DFT results

| formula | symmetry | case | lab value | functional | remark | result |
|---|---|---|---|---|---|---|
| rhombohedral H₂NbSbO₆ | R3̄ | - | - | DFT (PBE) | - | average volume per atom 9.1 Å³ per atom |
| hexagonal CaInAs (calcium indium arsenide) | P6₃/mmc | - | - | PET-MAD-S 1.6 (machine-learned potential) | - | ΔHf -0.48 eV per atom |
| tetragonal Sr₂SnTiO₆ (strontium tin titanium oxide) | I4/m | - | - | DFT (PBEsol) | - | density 5.806 g/cm3; mean nearest-neighbour (NN) spacing 2.092 Å; lattice constant a 5.585 Å; unit cell dimension c 8.030 Å; ⟨dNN⟩ (Sn site, 6-fold coordination) 2.054 Å |
| orthorhombic InVO₂S₂ | Cmmm | - | - | LAK | - | D(E) averaged from about 0.2 eV below to about 0.2 eV above EF 0.270 states/eV per atom |
| orthorhombic SbF₃ | Pnma | - | - | r²SCAN+D3(BJ) | doubtful | harmonic average of the effective mass of holes over crystal directions 5.259 m_e |
| ScZnAlO4 | R3m | -3% biaxial strain in the (0001) plane, other dimensions held | - | rigid-ion Morse (force field) | without LO-TO splitting | maximum zone-center phonon frequency (no LO-TO splitting) 844 cm⁻¹ |
| Sr2RuBiO6 | P4/mmm | on the lattice of Sr2RuNbO6 | - | DFT (PBE) | - | net spin moment 0.18 μ_B/atom |
| InAlN2 | P3m1 | - | - | PET-MAD-S 1.6 (machine-learned potential) | - | average volume per atom 12.9 Å³ per atom |
| CsPd2F5 | Imma | +2.25% biaxial strain in the (001) plane | - | PET-MAD-S 1.6 (machine-learned potential) | - | strain energy per atom 3.507 meV/atom; average in-plane stress (tensile positive) 1.405 GPa |
| tetragonal Pb₂AlTaO₆ (lead aluminum tantalum oxide) | P4/mmm | - | - | rev-vdW-DF2 | - | computed electronic band gap 1.50 eV |
| rhombohedral ZrVC₂ (zirconium vanadium carbide) | R3̄m | cell parameters taken from ZrTaC₂ | - | DFT (PBEsol) | - | mean nearest-neighbour (NN) spacing 2.239 Å; ⟨dNN⟩ (V site, 6-fold coordination) 2.200 Å |
| trigonal TaSiC₂ | P3m1 | - | - | PET-MAD-S 1.6 (machine-learned potential) | - | bulk modulus 208 GPa |
| rhombohedral MnRuO₃ (manganese ruthenium oxide) | R3c | (0001)-plane biaxial strain: +2%, cell clamped out of plane | - | DFT (PBE) | doubtful | strain energy per atom 9.202 meV/atom |
| tetragonal YAgTe₂ (yttrium silver telluride) | P4̄2₁m | - | - | DFT-LDA | - | computed electronic band gap 0.77 eV |
| monoclinic Rb₂KMnO₃ (rubidium potassium manganese oxide) | C2/m | - | - | PBE+U | - | average volume per atom 20.4 Å³ per atom |
| cubic Co | Im3̄m | - | Co (Im-3m): ordered moment 1.7 μB (film, for Co) | r²SCAN+rVV10 | - | D(E) averaged from about 0.2 eV below to about 0.2 eV above EF 0.933 states/eV per atom; average vF 5.032 10⁵ m/s; spin polarisation near the Fermi level -71.36 %; maximum site-projected spin moment 2.027 μB |
| Fe5Co4Pd | P4/m | - | - | DFT (PBEsol) | - | ΔHf 0.02 eV per atom |
| LuSc2N3 | Immm | +2.4% uniaxial strain along [001] | - | MACE-MPA-0 (machine-learned potential) | - | min. optical phonon freq. at Γ (imag. as negative) 162.9 cm⁻¹ |
| trigonal Ga₂AlP₂As | P3m1 | - | - | DFT (PBE) | without LO-TO splitting | maximum zone-center phonon frequency (no LO-TO splitting) 419 cm⁻¹ |
| rhombohedral ordered Ga₀.₆₂₅Al₀.₃₇₅P₀.₅As₀.₅ | R3m | biaxial ε∥ = +2%, (101̄0) plane | - | DFT (PBEsol) | - | computed electronic band gap 0.67 eV |
| orthorhombic LiAuTe (lithium gold telluride) | Cmcm | - | - | WC | - | computed electronic band gap 0.00 eV |
| orthorhombic ordered PbS₀.₅Se₀.₅ | Pmn2₁ | - | PbS0.5Se0.5 (alloy, Fm-3m): band gap 0.33 eV (300 K) | DFT-LDA | - | computed electronic band gap 0.18 eV |
| trigonal B₂AlSb₃ | P3m1 | - | - | DFT (PBEsol) | - | density 5.419 g/cm3; mean nearest-neighbour (NN) spacing 2.354 Å; lattice constant a 3.855 Å; unit cell dimension c 19.71 Å; mean distance between the Sb site and its first-shell neighbors 2.370 Å |
| K2NaCl3 | P-3m1 | +0.75% biaxial strain in the (0001) plane | - | MACE-MPA-0 (machine-learned potential) | - | average volume per atom 29.6 Å³ per atom |
| rhombohedral Th₂Co₁₇ | - | uniaxial strain ε = -1.5% along [112̄0] | - | DFT (PBEsol) | - | D(E) averaged from about 0.4 eV below to about 0.4 eV above EF 1.227 states/eV per atom; spin polarisation near the Fermi level -57.67 %; maximum site-projected spin moment 1.607 μB; strain energy per atom 1.915 meV/atom; σ_uniaxial (tensile > 0) -3.181 GPa |
| monoclinic intermetallic Ru₃CoNi₄ | P2/m | strained +1.12% in shear between [001] and [010] | - | DFT (PBEsol) | - | computed electronic band gap 0.00 eV |
| rhombohedral LuTlSSe | R3m | - | - | revPBE | - | average electron effective mass 0.97 m_e |
| tetragonal Ba₂RuPbO₆ (barium ruthenium lead oxide) | P4/mmm | uniaxial strain ε = +2.4% along [100] | - | DFT (PBEsol) | - | net spin moment 0.28 μ_B/atom |
| tetragonal intermetallic Ru₂Al₃ | I4/mmm | - | - | DFT (PBE) | - | lattice constant a 3.099 Å; unit cell dimension c 14.37 Å; density 6.810 g/cm3; mean nearest-neighbour (NN) spacing 2.559 Å |
| orthorhombic intermetallic AuPb₄ | Ccce | - | - | MACE-MPA-0 (machine-learned potential) | - | min. optical phonon freq. at Γ (imag. as negative) 17.23 cm⁻¹ |
| ordered As₂Se₁.₅S₁.₅ | - | freestanding sheet | - | DFT (PBE) | doubtful | harmonic average of the effective mass of holes over crystal directions 1.054 m_e |
| hexagonal intermetallic LiMgSn | P6₃/mmc | - | - | PET-OMAD-S (machine-learned potential) | - | min. optical phonon freq. at Γ (imag. as negative) 29.69 cm⁻¹ |